Calculated properties

[r2SCAN meta-GGA] K3NbS4 [I-43m]: volume = 29 Å³/atom
[B1WC] wurtz-stannite Ag2ZnSiS4, +2% biaxial strain in the (001) plane: calculated energy band gap = 2.4 eV; vs experiment: unstrained Ag2ZnSiS4 (monoclinic, Pc): band gap = 3.28 eV (direct)
[r2SCAN meta-GGA] CuInSn [R-3m]: volume = 21 Å³/atom
[r2SCAN meta-GGA] Sc2AsTe [P63/mmc], -3% biaxial strain in the (0001) plane: lattice strain Δd/d_0 of the (0001) planes = 2.330 %
[rVV10] platinum diselenide [R-3m], at 1 GPa: lowest zone-center optical phonon frequency (negative if imaginary) = 158.3 cm-1
[MACE-MPA-0 (machine-learned potential)] CoAu3 [P4/mmm] (remark: not the ground state): lowest zone-center optical phonon frequency (negative if imaginary) = 56.36 cm-1
[r2SCAN meta-GGA] TiAu5 [Cmmm], at 5 GPa: longest Ti–neighbour distance in the first coordination sphere = 2.888 angstrom, (V − V_0)/V_0 = -3.032 %
[DFT (PBEsol)] ZnAl2GeO6 [R3], on the lattice of ZnAl2SnO6 (remark: without LO-TO splitting): highest phonon wavenumber at q = 0 (without LO–TO splitting) = 643 cm-1
[MS0] YHfGe [P4/nmm]: ΔH_f = -0.7 eV per atom
[DFT (PBEsol)] Li2HgSiSe2Te2 [Fmm2], +3.6% shear strain between [010] and [100]: calculated smallest direct gap = 0.508 eV
[PBE0] ZrPdGe [F-43m], on the lattice of TiPdGe: calculated smallest direct gap = 2.410 eV
[r2SCAN meta-GGA] KRbIn2As2O [Cm]: ΔH_f = -0.9 eV per atom
[HSE06 hybrid DFT] Rb2HgTe [Fm-3m], on the lattice of K2HgTe: ⟨d_NN⟩ = 3.628 angstrom, mean Rb-site bond distance (CN = 8) = 3.628 angstrom
[DFT (PBEsol)] MoNi [Pmma], +6.75% shear strain between [001] and [100]: lowest zone-center optical phonon frequency (negative if imaginary) = 69.31 cm-1
[HSE06 hybrid DFT] Hf2SSeTe2 [P3m1] (remark: doubtful: it includes the strain energy of another functional's geometry): ΔH_f = -1.3 eV per atom
[optB86b-vdW] ZrGe2 [Fddd]: volume = 18 Å³/atom; vs experiment: ZrGe2 (Cmcm): volume = 17.78 Å³/atom (diffraction)
[revTPSS] IrZn2 [Fm-3m]: near-Fermi-level density of states (DOS, window half-width ≈ 0.2 eV) = 0.330 states/eV per atom, average band velocity magnitude at E_F = 7.170 10⁵ m/s
[optB88-vdW] CoNiAgIr [Pmm2], on the lattice of CoNiAgCu: magnetic moment per atom = 0.6 μB/atom
[PET-MAD-S 1.6 (machine-learned potential)] AlP3 [R-3m]: G_VRH = 54.30 GPa, Hill-averaged Young's modulus = 133.3 GPa, single-crystal elastic constant C11 = 190.3 GPa, single-crystal elastic constant C12 = 43.54 GPa, single-crystal elastic constant C13 = 37.22 GPa, single-crystal elastic constant C33 = 129.2 GPa
[WC] TiFeNiAl [F-43m], +3% biaxial strain in the (001) plane: calculated energy band gap = 0.0 eV
[r2SCAN meta-GGA] YTi3 [P63/mmc], on the lattice of YZr3: ⟨d_NN⟩ = 2.958 angstrom, mean Ti-site bond distance (CN = 12) = 3.276 angstrom
[HSE06 hybrid DFT] Ti2TaNbGe2 [P-4m2], on the lattice of Sc2TaNbGe2: near-Fermi-level density of states (DOS, window half-width ≈ 0.2 eV) = 0.552 states/eV per atom
[DFT (PBEsol)] HgZn4STe4 [R3m] (remark: without LO-TO splitting): highest phonon wavenumber at q = 0 (without LO–TO splitting) = 301 cm-1
[SOGGA] MgGa2S4 [P-42m]: G_VRH = 22.49 GPa, Hill-averaged Young's modulus = 58.37 GPa, single-crystal elastic constant C11 = 73.14 GPa, single-crystal elastic constant C12 = 55.51 GPa, single-crystal elastic constant C13 = 31.34 GPa